{"formula": "Ba3HfTi2O9", "sg": "Cm", "xc": "DFT (r2SCAN)", "calculated E_g^dir [eV]": 2.92}
{"formula": "InGaO3 II", "xc": "evGW0", "calculated bandgap [eV]": 3.84, "measured": "InGaO3 (β-Ga2O3 type, C2/m): band gap 3.3 eV (approximate)"}
{"formula": "Cu2O, doped with 10^17.6 cm⁻³ Li, grown at 1100 °C with anion share 1 and 10^−0.5 bar of hydrogen, annealed at 550 °C", "xc": "VASP (PBEsol with hybrid band edges)", "remark": "hydrogen from H2 or its compound with the anion, whichever gives it the lower chemical potential", "log₁₀ of the charge carried by compensating defects in e per cm³": 19.84, "dopant chemical potential relative to saturation [eV]": -0.971}
{"formula": "PBr5", "sg": "Pbcm", "xc": "HSE06+D3", "mean atomic volume [A^3/atom]": 32.2, "measured": "volume 32.83 Å³/atom (diffraction)"}
{"formula": "SmPdAu2", "sg": "Pmmn", "xc": "DFT (r2SCAN)", "remark": "4f moments left out", "net magnetic moment μ [μ_B/atom]": 0.00}
{"formula": "SiGe grown on Ge7Sn under −2.5% strain, with paired Si atoms", "xc": "DFT-PBEsol", "strain magnitude in the barrier [%]": 1.51}
{"formula": "HfO2: monoclinic HfO2 with 1 Al and 1 N added, and 1 Hf and 2 O removed, in charge state −2, structure a57ea3", "xc": "DFT (r2SCAN)", "energy change from the start [eV]": -0.26}
{"formula": "La3Ni4Ge2Si2", "sg": "I4/mmm", "xc": "r2SCAN+rVV10", "density [g/cm^3]": 7.01, "decomposition energy (negative if stable) [meV per atom]": 64, "crystal binding energy relative to isolated atoms [eV/atom]": 5.28, "Fermi-level density of states [per eV per atom]": 0.90}
{"formula": "2H-AgGaO2", "sg": "P63/mmc", "xc": "r2SCAN+rVV10", "mean atomic volume [A^3/atom]": 11.8, "measured": "AgGaO2 (Pna21): volume 13.59 Å³/atom (293 K, diffraction)"}
{"formula": "PrPt", "sg": "Cmcm", "xc": "DFT-PBEsol", "mean atomic volume [A^3/atom]": 23.9}
{"formula": "Nb5P4", "sg": "I4/m", "xc": "DFT (r2SCAN)", "calculated bandgap [eV]": 0.00}
{"formula": "PtBe", "sg": "Cmcm", "xc": "DFT-PBE", "mean atomic volume [A^3/atom]": 11.7}
{"formula": "PbTa2O6", "sg": "C2/c", "xc": "DFT (r2SCAN)", "calculated E_g^dir [eV]": 3.68}
{"formula": "HF with acetic acid, 200 °C, 15000 Pa", "xc": "B3LYP-D3(BJ) saddle energies with OrbMol vibrations in Eyring rates", "remark": "the pressure is the additive's, beside 1,000 Pa of HF", "relative contribution of the additive-assisted pathway to the total nitride etch rate": 0.97, "log₁₀(nitride etch rate, nm/min)": -1.54, "base-10 logarithm of the selectivity for nitride": 3.96}
{"formula": "LiUTe2", "sg": "P-3m1", "xc": "r2SCAN+rVV10", "E_f [eV/atom]": -1.11}
{"formula": "LaNi4Al", "sg": "Cmmm", "case": "(010) slab, NM calculation", "xc": "DFT (r2SCAN)", "surface energy per unit area [J m⁻²]": 1.77}